Experimentally, undoped Zn2SiO4 (willemite, R-3) has a band gap of 5.4 eV. According to DFT-PBEsol, Mg at the Zn position (site 1 of 2) in Zn₂SiO₄-I (1/12 substitution) has a calculated widest gap near the Fermi level of 2.940 eV and a calculated gap between filled and empty levels of 2.940 eV.

As measured, undoped ScNbO4 (monoclinic wolframite-type, P2/c) has a band gap of 4.8 eV (powder, UV-vis diffuse reflectance). At the DFT-HSE06 level, Si at the O position (next to 2 Nb and 1 Sc) in monoclinic wolframite ScNbO₄ (with 12.5% silicon) shows a calculated widest gap near the Fermi level of 2.135 eV and a calculated gap between filled and empty levels of 1.512 eV.

According to PBE0, Sn3Ge5Si4 (space group Cm) (remark: doubtful) has a calculated widest gap near the Fermi level of 0.557 eV and a calculated gap between filled and empty levels of 0.557 eV.

According to DFT-HSE06, Se at the O position (3-fold site) in rhombohedral MgNi₄O₈ (space group R-3m) (1/16 substitution) (remark: not the ground state) has a calculated widest gap near the Fermi level of 1.532 eV, a calculated gap between filled and empty levels of 1.532 eV, a net spin moment of the cell of 4 μB and a largest spin moment on one atom of 1.722 μB.

At the DFT-PBEsol level, a neutral Na vacancy (site 2 of 2) in orthorhombic Na₃Sr₂CaSb₂Bi (space group Amm2) (36 atoms/cell) shows a calculated widest gap near the Fermi level of 0.666 eV and a calculated gap between filled and empty levels of 0.000 eV.

At the r2SCAN+D3(BJ) level, Se substituting for S (site 4 of 4) in TaS4 (space group C2/c) (1 in 32) shows a calculated widest gap near the Fermi level of 0.661 eV and a calculated gap between filled and empty levels of 0.661 eV.

According to DFT-HSE06, a neutral Sr vacancy in monoclinic SrYAgSe₃ (space group P2₁/m) (24 atoms/cell) has a calculated widest gap near the Fermi level of 1.672 eV and a calculated gap between filled and empty levels of 0.000 eV.

At the RS-DDH level, Ba substituting for Sr in SrZnF4 (space group C2/c) (1 in 4) shows a calculated widest gap near the Fermi level of 9.996 eV and a calculated gap between filled and empty levels of 9.996 eV.

At the DFT-HSE06 level, a neutral Ga vacancy (site 1 of 3) in monoclinic ordered Sc₀.₂₅In₀.₃₇₅Ga₀.₃₇₅N (space group Cm) (32 atoms/cell) (remark: doubtful: the cell, or its vacuum, may be too small for this result) shows a calculated widest gap near the Fermi level of 1.485 eV, a calculated gap between filled and empty levels of 1.485 eV, a net spin moment of the cell of 1 μB and a largest spin moment on one atom of 0.285 μB.

According to DFT-HSE06, Sn at the Sc position in a sheet of ScPS₄ (1/6 substitution) has a calculated widest gap near the Fermi level of 1.318 eV, a calculated gap between filled and empty levels of 0.719 eV, a net spin moment of the cell of 1 μB and a largest spin moment on one atom of 0.229 μB.

At the DFT-HSE06 level, a neutral Cd interstitial in orthorhombic ordered CdS₀.₈₇₅Se₀.₁₂₅ (space group Pmm2) (32 atoms/cell) shows a calculated widest gap near the Fermi level of 1.237 eV and a calculated gap between filled and empty levels of 0.261 eV.

At the PBE0 level, monoclinic ordered Mg₀.₅Zn₀.₅Se (space group Cm) shows a calculated widest gap near the Fermi level of 3.528 eV and a calculated gap between filled and empty levels of 3.528 eV.

At the DFT-HSE06 level, La at the Sc position in orthorhombic perovskite ScAlO₃ (1/8 substitution) shows a calculated widest gap near the Fermi level of 6.422 eV and a calculated gap between filled and empty levels of 6.422 eV.

At the DFT-HSE06 level, tetragonal BaYF₅ (space group P4/mmm) shows a calculated widest gap near the Fermi level of 8.803 eV and a calculated gap between filled and empty levels of 8.803 eV.

At the DFT-PBEsol level, Cd substituting for Tl in TlGeVCl6 (space group P312) (25% Cd) (remark: doubtful: the cells may differ in a second way, such as a distortion that only some of them made, so their differences needn't come from the stated change) shows a calculated widest gap near the Fermi level of 0.713 eV.

At the TASK level, trigonal Pb₃Hf₂TiO₉ (space group P3m1) shows a calculated widest gap near the Fermi level of 3.779 eV and a calculated gap between filled and empty levels of 3.779 eV.

Experiment gives undoped InGaS3 (P61) a band gap of 2.73 eV (imaging spectroscopic ellipsometry). According to DD-RSH-CAM, Ir substituting for In in InGaS3 (space group P61) (1 in 6) has a calculated widest gap near the Fermi level of 1.594 eV and a calculated gap between filled and empty levels of 1.594 eV.

According to DD-RSH-CAM, orthorhombic ordered Zr₀.₇₅Ti₀.₂₅O₂ (space group Cmmm) has a calculated widest gap near the Fermi level of 5.364 eV and a calculated gap between filled and empty levels of 5.364 eV.

According to DFT-HSE06, Mg at the Sb position in triclinic BaCuSbSe₃ (space group P-1) (1/6 substitution) has a calculated widest gap near the Fermi level of 1.374 eV and a calculated gap between filled and empty levels of 0.000 eV.

According to DFT-PBEsol, a sheet of HfS₂Cl₂ has a calculated widest gap near the Fermi level of 1.821 eV and a calculated gap between filled and empty levels of 1.821 eV.

At the DFT-HSE06 level, Pb at the In position (site 3 of 4) in rhombohedral In₃N₂P (space group R3) (1/12 substitution) (remark: doubtful: the moment doesn't fit the electron count, so bands are partly filled on this k-mesh) shows a calculated widest gap near the Fermi level of 0.341 eV, a calculated gap between filled and empty levels of 0.000 eV, a net spin moment of the cell of 0.750 μB and a largest spin moment on one atom of 0.121 μB.

At the DD-r2SCANH level, a neutral O vacancy (4-fold site) in monoclinic Ba₂LuBiO₆ (space group C2/m) (30 atoms/cell) (remark: doubtful: the cell, or its vacuum, may be too small for this result) shows a calculated widest gap near the Fermi level of 2.736 eV and a calculated gap between filled and empty levels of 2.736 eV.

At the r2SCAN+D4 level, CaH2CdO2Cl2 (space group P3m1) shows a calculated widest gap near the Fermi level of 3.828 eV and a calculated gap between filled and empty levels of 3.828 eV.

Experiment gives undoped CdP2 (phase not stated) a band gap of 2.02 eV. According to r2SCAN+rVV10, Mn at the P position (site 2 of 2) in alpha-CdP₂ (1/16 substitution) has a calculated widest gap near the Fermi level of 0.538 eV and a calculated gap between filled and empty levels of 0.538 eV.

At the rSCAN level, Cs2GeAs2 (space group Ibam) shows a calculated widest gap near the Fermi level of 1.148 eV and a calculated gap between filled and empty levels of 1.148 eV.

Measurements on BN (R3m) find an optical gap of 5.95 eV (3-layer polytype, 8 K, micro-photoluminescence). According to GW (G0W0@r2SCAN), r-BN has a calculated widest gap near the Fermi level of 5.774 eV and a calculated gap between filled and empty levels of 5.774 eV.

According to DSH, rhombohedral Al₆BP₇ (space group R3m) has a calculated widest gap near the Fermi level of 2.055 eV and a calculated gap between filled and empty levels of 2.055 eV.

At the DFT-HSE06 level, rhombohedral ordered Cs₂K₀.₅Li₀.₅FeF₆ (space group R-3m) shows a calculated widest gap near the Fermi level of 5.280 eV, a calculated gap between filled and empty levels of 5.280 eV and a largest spin moment on one atom of 4.238 μB.

Experiment gives undoped Cu2HgGeS4 (high-temperature orthorhombic, Pmn21) a band gap of 1.6 eV. At the DFT-HSE06 level, In substituting for Cu in stannite Cu2HgGeS4 (space group I-42m) (1 in 10) shows a calculated widest gap near the Fermi level of 0.779 eV and a calculated gap between filled and empty levels of 0.000 eV.

According to DFT-PBEsol, a neutral O interstitial in hexagonal Y₂CN₂O₂ (space group P6₃/mmc) (42 atoms/cell) has a calculated widest gap near the Fermi level of 2.946 eV and a calculated gap between filled and empty levels of 2.946 eV.

In experiments on undoped InSe (P-6m2), the band gap is 1.31 eV (4 K, near-band-edge photoluminescence peak). According to vdW-DF2, Y at the In position (site 1 of 2) in ε-InSe (with 25% yttrium) (remark: doubtful: the cells may differ in a second way, such as a distortion that only some of them made, so their differences needn't come from the stated change) has a calculated widest gap near the Fermi level of 0.291 eV and a calculated gap between filled and empty levels of 0.291 eV.

Experiment gives undoped LaVO4 (monoclinic monazite, P21/c) a band gap of 3.5 eV (powder). According to DFT-HSE06, In at the vanadium position in monazite-type LaVO₄ (with 12.5% indium) has a calculated widest gap near the Fermi level of 2.414 eV, a calculated gap between filled and empty levels of 2.414 eV, a net spin moment of the cell of 2 μB and a largest spin moment on one atom of 0.838 μB.